When ZnCu (Pm-3m) is measured, the volume is 12.77 Å³/atom (diffraction).
Task: estimate the GGA-PBEsol result for ZnCu [Fd-3m].
Answer: volume per atom 12.3 Å3/atom

Q: What does r²SCAN give for InSbTe₂ [R3m]?
A: The volume per atom is 34.0 Å3/atom.

Q: What does r²SCAN+SOC give for Mg2LaZn2 [I4/mmm]?
A: The volume per atom is 23.0 Å3/atom.

Task: estimate the PET-OMat-S (machine-learned potential) result for Mg₃HfPd₄ [P4/mmm].
Answer: volume per atom 16.9 Å3/atom

Q: What does GGA-PBEsol give for Pb₅CdS₆ [C2/m]?
A: The volume per atom is 24.7 Å3/atom.

Task: estimate the HSE06 result for Ba2SbAs3P2 [P1].
Answer: volume per atom 28.2 Å3/atom

Q: What does r²SCAN give for Cd4Sn2SeS7 [Pm]?
A: The volume per atom is 27.2 Å3/atom.

Task: estimate the PET-OMat-S (machine-learned potential) result for Sr₄Mg₄Ga₃Sn [Pm].
Answer: volume per atom 28.5 Å3/atom